{"formula": "tetragonal AuCaGa6", "sg": "P4/mmm", "case": "+1.5% biaxial strain in the (001) plane", "xc": "r2SCAN", "remark": "doubtful: the k-mesh, or the interpolation on it, may be too coarse", "electronic density of states near the Fermi level (within about 0.2 eV) [states/eV per atom]": 0.293}
{"formula": "trigonal H2STeY2", "sg": "P-3m1", "xc": "HSE06", "calculated energy gap [eV]": 2.21}
{"formula": "orthorhombic CuMnZr2", "sg": "Immm", "case": "-3% biaxial strain in the (001) plane", "xc": "SG4", "electronic density of states near the Fermi level (within about 0.4 eV) [states/eV per atom]": 0.864, "total energy per atom referenced to zero strain [meV per atom]": 18.20, "average of the two in-plane principal stresses (tension taken as positive) [GPa]": -5.790}
{"formula": "tetragonal Hg2PdZr", "sg": "P4/mmm", "xc": "MS-PBEl", "remark": "doubtful", "mean carrier speed at the Fermi energy [10⁵ m/s]": 4.141}
{"formula": "Ba2Ag4In3Ga", "sg": "P-4m2", "case": "-1% uniaxial strain along [110]", "xc": "PBEsol", "calculated energy gap [eV]": 0.00}
{"formula": "Nb3Ni2", "sg": "P63/mmc", "case": "on the lattice of Nb3Pt2", "xc": "revTPSS", "electronic density of states near the Fermi level (within about 0.2 eV) [states/eV per atom]": 1.438}
{"formula": "monoclinic La2SiO5 (lanthanum oxyorthosilicate)", "sg": "C2/c", "xc": "r2SCAN", "volume per atom [Å³ per atom]": 16.3}
{"formula": "hexagonal AlCo5", "sg": "P-62m", "xc": "EAM (force field)", "lowest zone-centre optic mode frequency (negative when imaginary) [1/cm]": 160.2}
{"formula": "tetragonal Al2CrFe5", "sg": "I4/mmm", "xc": "PET-OMat-S (machine-learned potential)", "elastic stiffness coefficient c44 [GPa]": 139.8, "Hill-averaged Poisson ratio": 0.236, "isotropic aggregate VP [km s⁻¹]": 6.581, "shear sound speed (polycrystalline) [km s⁻¹]": 3.870, "Debye characteristic temperature from elastic data [K]": 568.2}
{"formula": "rhombohedral FeIr4Si2", "sg": "R-3m", "xc": "PET-OMat-S (machine-learned potential)", "lowest zone-centre optic mode frequency (negative when imaginary) [1/cm]": 108.1}
{"formula": "rhombohedral B4Ni", "sg": "R-3m", "case": "+0.8% biaxial strain in the (0001) plane", "xc": "OFR2", "volume per atom [Å³ per atom]": 7.4}
{"formula": "Chevrel-phase Mo3S4", "case": "-2.25% uniaxial strain along [1-100]", "xc": "r2SCAN", "volume per atom [Å³ per atom]": 19.1, "experiment": "unstrained Mo3S4 (R-3): volume 18.99 Å³/atom (diffraction)"}
{"formula": "L21 AlNi2V", "xc": "MVS", "electronic density of states near the Fermi level (within about 0.2 eV) [states/eV per atom]": 0.902, "mean carrier speed at the Fermi energy [10⁵ m/s]": 2.324}
{"formula": "CoNiSn", "sg": "F-43m", "xc": "PBEsol", "remark": "not the ground state", "Debye characteristic temperature from elastic data [K]": 238.7}
{"formula": "Hf2PtTe6", "sg": "R-3", "xc": "rev-vdW-DF2", "enthalpy of formation [eV/atom]": -0.58}
{"formula": "tetragonal AsInS4", "sg": "I-4", "xc": "HSE06", "bulk modulus B0 [GPa]": 16}